Simulation summary

* Ca2PI (R-3m): DFT-PBEsol polycrystalline shear modulus in the Voigt-Reuss-Hill approximation 23.26 GPa, Young's modulus (Voigt–Reuss–Hill average) 57.66 GPa, C11 76.54 GPa, C12 21.38 GPa, C13 20.45 GPa
* Li₂CuSbS₄ (I4̄): SevenNet-l3i5 (machine-learned potential) polycrystalline shear modulus in the Voigt-Reuss-Hill approximation 14.31 GPa, Young's modulus (Voigt–Reuss–Hill average) 37.56 GPa, Γ-point frequency of the computational cell's topmost phonon branch 357.0 cm⁻¹, ΔH_mix relative to Cu₃SbS₄ (I4̄2m) and Li₃SbS₄ (I4̄2m) -4.609 meV atom⁻¹, ν_H 0.312, aggregate compressional wave velocity V_P 4.065 km s⁻¹
* Rb2LaScS4 (P-3m1): DFT-PBEsol polycrystalline shear modulus in the Voigt-Reuss-Hill approximation 24.67 GPa, Young's modulus (Voigt–Reuss–Hill average) 62.44 GPa, C11 77.40 GPa, C12 30.24 GPa, C13 26.23 GPa
* Ca₂N₂H (C2/c): PET-OMat-S (machine-learned potential) polycrystalline shear modulus in the Voigt-Reuss-Hill approximation 28.73 GPa, Young's modulus (Voigt–Reuss–Hill average) 73.06 GPa, ν_H 0.271, aggregate compressional wave velocity V_P 6.155 km s⁻¹, v_t (polycrystal) 3.449 km s⁻¹, Debye temperature from elastic constants 463.3 K
* Cr2SnGe3 (Amm2): hybrid DFT (HSE06) polycrystalline shear modulus in the Voigt-Reuss-Hill approximation 106.3 GPa, Young's modulus (Voigt–Reuss–Hill average) 257.4 GPa, Γ-point frequency of the computational cell's topmost phonon branch 312.6 cm⁻¹, ΔH_mix relative to CrSn₂ (I4/mmm) and CrGe₂ (I4/mmm) 59.59 meV atom⁻¹, ν_H 0.211, aggregate compressional wave velocity V_P 5.906 km s⁻¹
* BeLi2SiTe4 (I-4): PET-OMat-S (machine-learned potential) polycrystalline shear modulus in the Voigt-Reuss-Hill approximation 14.96 GPa, Young's modulus (Voigt–Reuss–Hill average) 38.56 GPa, C11 45.53 GPa, C12 18.16 GPa, C13 26.17 GPa, C33 42.41 GPa
* BaAl₂Si₂ (P3̄m1): PET-OMat-S (machine-learned potential) polycrystalline shear modulus in the Voigt-Reuss-Hill approximation 23.04 GPa, Young's modulus (Voigt–Reuss–Hill average) 60.04 GPa, C11 92.95 GPa, C12 26.40 GPa, C13 32.26 GPa, C33 89.58 GPa
* calcite-type magnesium carbonate: DFT-PBEsol polycrystalline shear modulus in the Voigt-Reuss-Hill approximation 67.30 GPa, Young's modulus (Voigt–Reuss–Hill average) 168.6 GPa, C11 257.7 GPa, C12 76.41 GPa, C13 60.73 GPa [measured: shear modulus = 68 GPa (Voigt-Reuss-Hill average of ultrasonic constants), Young's modulus = 169.7 GPa (magnesite), C11 = 259 GPa (magnesite), C12 = 76 GPa (Brillouin scattering), C13 = 59.6 GPa (Brillouin spectroscopy)]
* Zr₅Sn (Cmmm): DFT-PBEsol polycrystalline shear modulus in the Voigt-Reuss-Hill approximation 35.69 GPa, Young's modulus (Voigt–Reuss–Hill average) 96.12 GPa, ν_H 0.347, aggregate compressional wave velocity V_P 4.566 km s⁻¹, v_t (polycrystal) 2.213 km s⁻¹, Debye temperature from elastic constants 264.9 K
* Sr2PdPtAg2Ge4 (C222): MACE-MPA-0 (machine-learned potential) polycrystalline shear modulus in the Voigt-Reuss-Hill approximation 24.94 GPa, Young's modulus (Voigt–Reuss–Hill average) 66.62 GPa, Γ-point frequency of the computational cell's topmost phonon branch 180.7 cm⁻¹, ΔH_mix relative to SrPdAgGe₂ (I4̄m2) and SrPtAgGe₂ (I4̄m2) -1.804 meV atom⁻¹, ν_H 0.335, aggregate compressional wave velocity V_P 3.610 km s⁻¹
* ordered W₀.₅Mo₀.₅O₃ (R3m): MACE-MPA-0 (machine-learned potential) polycrystalline shear modulus in the Voigt-Reuss-Hill approximation 40.98 GPa, Young's modulus (Voigt–Reuss–Hill average) 109.9 GPa, C11 193.1 GPa, C12 88.49 GPa, C13 78.38 GPa, C33 163.3 GPa
* Zr3C2 (P-3m1): PET-MAD-S 1.6 (machine-learned potential) polycrystalline shear modulus in the Voigt-Reuss-Hill approximation 74.09 GPa, Young's modulus (Voigt–Reuss–Hill average) 183.9 GPa, C11 288.2 GPa, C12 72.97 GPa, C13 47.26 GPa, C33 185.8 GPa
* LaAsS2 (Cm): PET-MAD-S 1.6+D3(BJ) (machine-learned potential) polycrystalline shear modulus in the Voigt-Reuss-Hill approximation 12.83 GPa, Young's modulus (Voigt–Reuss–Hill average) 33.65 GPa, ν_H 0.311, aggregate compressional wave velocity V_P 3.487 km s⁻¹, v_t (polycrystal) 1.827 km s⁻¹, Debye temperature from elastic constants 195.8 K
* Pt₄Cu₃ (R3): EAM (force field) polycrystalline shear modulus in the Voigt-Reuss-Hill approximation 53.42 GPa, Young's modulus (Voigt–Reuss–Hill average) 147.8 GPa, C11 305.2 GPa, C12 173.8 GPa, C13 153.6 GPa, C33 319.8 GPa
* YScZn2 (P4/mmm): PET-MAD-S 1.6 (machine-learned potential) polycrystalline shear modulus in the Voigt-Reuss-Hill approximation 37.20 GPa, Young's modulus (Voigt–Reuss–Hill average) 94.31 GPa, C11 102.3 GPa, C12 53.22 GPa, C13 47.47 GPa, C33 108.0 GPa
* Ga5Al3P8 (R3m): PET-OMAD-S (machine-learned potential) polycrystalline shear modulus in the Voigt-Reuss-Hill approximation 44.05 GPa, Young's modulus (Voigt–Reuss–Hill average) 111.7 GPa, C11 147.2 GPa, C12 50.54 GPa, C13 41.75 GPa, C33 157.2 GPa